DFT results

crystal & space group & case & functional & remark & result & experiment \\
\hline
HfSi$_{5}$N$_{8}$ & I$\bar{4}$, #82 & - & PET-MAD-S 1.6 (machine-learned potential) & - & K$_{0}$ 240 GPa & - \\
SnHgLi$_{2}$ & F$\bar{4}$3m, #216 & - & PBEsol & - & K$_{0}$ 44 GPa & - \\
hexagonal Na$_{3}$Sb & - & +3% uniaxial strain along [1-100] & vdW-DF-cx & - & calculated band gap E$_{g}$ 0.4 eV & Na3Sb (hexagonal, Na3As type, P63/mmc): band gap 1.1 eV (n-type) \\
W3VSe6Te2 & Pmm2 & - & PBE+D3(BJ) & - & calculated band gap E$_{g}$ 0.0 eV & - \\
MgCd2ZnS4 & I-4 & - & GLLB-SC & - & electron effective mass m* 0.23 m₀ & - \\
Ga$_{3}$In$_{2}$N$_{5}$ & R3m, #160 & - & LDA & - & E$_{form}$ -0.5 eV/atom & - \\
SnHfGe$_{2}$O$_{8}$ & Cmm2, #35 & +0.75% biaxial strain in the (001) plane & HSE06@PBE & - & calculated band gap E$_{g}$ 3.5 eV & - \\
ZnLiSb & P6$_{3}$mc, #186 & +2.4% uniaxial strain along [010] & LDA & doubtful: the gap is so narrow that the bands may be inverted & directionally averaged hole effective mass (harmonic mean) 0.150 m₀ & - \\
Al$_{4}$PAs$_{3}$ & Amm2, #38 & +2.25% biaxial strain in the (001) plane & PBEsol & - & cell volume per atom 23 Å³/atom & - \\
Nb2NPO & P2/m & - & r²SCAN & - & density of states within about 0.2 eV of the Fermi energy 0.454 states/eV per atom & - \\
D023 ZrAl3 & I4/mmm & +1% biaxial strain in the (001) plane & PBEsol & - & density of states within about 0.2 eV of the Fermi energy 0.278 states/eV per atom; ΔE vs. the undeformed cell 2.805 meV per atom; average in-plane stress (tensile positive) 2.517 GPa & - \\
TaBiCa$_{3}$O$_{7}$ & I4mm, #107 & at 1 GPa & vdW-DF-C09 & - & cell volume per atom 16 Å³/atom & - \\
AgLiCl$_{2}$ & R$\bar{3}$m, #166 & - & r2SCAN+D3(BJ) & - & cell volume per atom 19 Å³/atom & - \\
Ag$_{2}$NiPd & Pmmm, #47 & +1.6% biaxial strain in the (010) plane, other dimensions held & PBEsol & - & density of states within about 0.2 eV of the Fermi energy 1.024 states/eV per atom; electron spin polarization in an energy window around E$_{F}$ -60.50 %; maximum local spin moment 0.464 Bohr magnetons; ΔE vs. the undeformed cell 7.161 meV per atom; average in-plane stress (tensile positive) 4.597 GPa & - \\
BiAlSr$_{2}$O$_{6}$ & Fm$\bar{3}$m, #225 & - & PBEsol & - & cell volume per atom 13 Å³/atom & - \\
TaZr & P$\bar{3}$m1, #164 & - & EAM (force field) & doubtful: it relaxed to a cell whose proportions differ from the given one's by over 8% & shear modulus (VRH average) 18.80 GPa; E$_{VRH}$ 53.38 GPa; C11 131.9 GPa; C12 116.9 GPa; C13 77.56 GPa; C33 191.0 GPa & - \\
MoHfC & P3m1, #156 & - & PET-OMAD-S (machine-learned potential) & - & K$_{0}$ 204 GPa & - \\
SnWS4 & P2/m & at 3 GPa & rev-vdW-DF2 & - & longest S bond length in the first coordination shell 2.631 Å; relative volume change -6.545 % & - \\
wurtzite CdS & P63mc & +2% biaxial strain in the (0001) plane & PBEsol & - & cell volume per atom 25 Å³/atom & unstrained CdS (P63mc): volume 25.12 Å³/atom (diffraction) \\
Ge5Si & I-4m2 & - & PBEsol & - & a-axis length 3.979 Å; unit-cell parameter c 16.87 Å; ρ$_{calc}$ 4.863 g/cm^3; mean nearest-neighbor separation 2.429 Å & - \\
ZrGeO$_{4}$ & Pmc2$_{1}$, #26 & - & rigid-ion Morse (force field) & doubtful: it relaxed to a cell whose proportions differ from the given one's by over 8% & K$_{0}$ 183 GPa & ZrGeO4 (I41/a): bulk modulus 238 GPa \\
CdSn$_{3}$O$_{4}$ & C2/m, #12 & - & rev-vdW-DF2 & - & a-axis length 4.899 Å; cell parameter along the b axis 4.633 Å; unit-cell parameter c 23.33 Å; ρ$_{calc}$ 6.688 g/cm^3; mean nearest-neighbor separation 2.204 Å; cell angle beta (conventional cell) 92.55 degrees & - \\
NaAsS$_{2}$ & R$\bar{3}$m, #166 & at 4.5 GPa & PBE0@PBE & - & calculated band gap E$_{g}$ 2.4 eV & NaAsS2 (P21/c) at ambient pressure: band gap 2.23 eV \\
AlGa$_{3}$N$_{4}$ & Pm, #6 & Pm order with 38% unlike pairs & PBE+D3(BJ) & - & E$_{form}$ -0.8 eV/atom & - \\
Ga$_{2}$SbBN$_{4}$ & P$\bar{6}$m2, #187 & on the lattice of Ga2AlBN4 & PBEsol & - & density of states within about 0.2 eV of the Fermi energy 0.199 states/eV per atom & - \\
FeCo$_{2}$Si & Fm$\bar{3}$m, #225 & - & PET-OMat-S (machine-learned potential) & - & softest optical mode frequency at q = 0 (negative if unstable) 210.8 1/cm & - \\
Sn$_{2}$GeSiS$_{8}$ & Cmm2, #35 & - & PBEsol & - & ρ$_{calc}$ 3.961 g/cm^3; mean nearest-neighbor separation 2.349 Å; a-axis length 8.288 Å; cell parameter along the b axis 8.326 Å; unit-cell parameter c 7.225 Å; first-shell ⟨d⟩ at the S site 2.438 Å & - \\
HfGa$_{2}$CaO$_{6}$ & R$\bar{3}$, #148 & at 3 GPa & r²SCAN & - & a-axis length 5.204 Å; unit-cell parameter c 16.31 Å; ρ$_{calc}$ 5.913 g/cm^3; mean nearest-neighbor separation 1.981 Å; average of the 6 shortest interatomic distances from the Hf site 2.076 Å & - \\
ZnMg$_{3}$F$_{8}$ & Pmmm, #47 & - & PBEsol & - & electron effective mass m* 0.55 m₀ & - \\
V$_{2}$Te$_{3}$ & P$\bar{3}$1c, #163 & - & PBEsol & - & ρ$_{calc}$ 7.012 g/cm^3; mean nearest-neighbor separation 2.698 Å; a-axis length 6.674 Å; unit-cell parameter c 11.90 Å; first-shell ⟨d⟩ at the V site 2.737 Å & - \\
ZnCl$_{2}$ & - & ultrathin sheet & r²SCAN & - & mean nearest-neighbor separation 2.463 Å; height difference Δz between the highest and lowest atoms 2.729 Å; a-axis length 3.551 Å; average of the 6 shortest interatomic distances from the Zn site 2.463 Å & - \\
MoCrC2 & P63/mmc & +0.5% biaxial strain in the (0001) plane & PBEsol & - & ΔE vs. the undeformed cell 0.940 meV per atom; average in-plane stress (tensile positive) 3.433 GPa & - \\